DFT results

When Ga2Al2N3Sb (C2) is calculated with GGA-PBEsol, the incompressibility is 126 GPa.

We ran r²SCAN on YAg2 (I4/mmm) and found that its volume is 21.2 Å³/atom.

We ran GGA-PBEsol on NaO3 (sodium ozonide) (Imm2) and found that its volume is 12.7 Å³/atom. Experimentally, it has a volume of 13.33 Å³/atom (diffraction).

When NiPt3Al8 (Pm-3m) is calculated with r²SCAN, the formation energy is -0.83 eV/atom.

When Pt8Ga (I4/mmm) is calculated with r²SCAN+rVV10, the volume is 14.9 Å³/atom.

We ran GGA-PBEsol on ordered Ga0.25Sc0.5Al0.25N (Cm) and found that its polycrystalline longitudinal sound velocity is 8.963 km s⁻¹, its S-wave velocity of the polycrystalline material is 5.271 km s⁻¹ and its θD^el is 804.9 K.

When KNaCdS2 (I-4m2) is calculated with PET-OMAD-S (machine-learned potential), the formation energy is -0.91 eV/atom.

When Cr3N (P6_322) ((0001) in-plane biaxial strain of -3%) is calculated with LDA, the volume is 9.4 Å³/atom.

We ran r²SCAN on SrCa2Cu (P4mm) (same cell size and shape as SrCa2Au) and found that its ρ(300 K) is 22.6 μΩ cm.

When ordered Ag2Si0.5Ge0.5O3 (Cm) is calculated with SCAN+rVV10, the D(E) averaged from about 0.4 eV below to about 0.4 eV above EF is 0.249 states/eV per atom.

When ordered Hf0.5Ti1.5SiC3 (P3m1) ((0001) in-plane biaxial strain of +0.75%) is calculated with r²SCAN, the volume is 12.7 Å³/atom.

When ScCdAu4 (F-43m) is calculated with GGA-PBEsol, the Poisson's ratio νH in the Hill approximation is 0.398, the polycrystalline longitudinal sound velocity is 3.530 km s⁻¹, the S-wave velocity of the polycrystalline material is 1.455 km s⁻¹ and the θD^el is 184.4 K.

When ordered Rb0.25K0.5Na0.25Br (P2/m) ((001) in-plane biaxial strain of +3%) is calculated with r²SCAN+D3(BJ)-ATM, the volume is 35.3 Å³/atom.

We ran r²SCAN on Mg6GaAl (Amm2) and found that its mass per unit volume is 2.452 g/cm3, its mean NN distance is 3.040 Å, its a is 4.992 Å, its b-axis length is 6.219 Å, its c-axis lattice parameter is 10.58 Å and its avg. NN distance at the Ga site (12 neighbors) is 3.069 Å.

When CaAuO2 (C2/m) is calculated with LDA, the volume is 13.3 Å³/atom.

When MgHg2S3 (Immm) (on the lattice of MgCd2S3) is calculated with PET-OMAD-S (machine-learned potential), the lowest Γ-point phonon frequency excluding acoustic modes (imaginary reported as negative) is 51.59 cm^-1.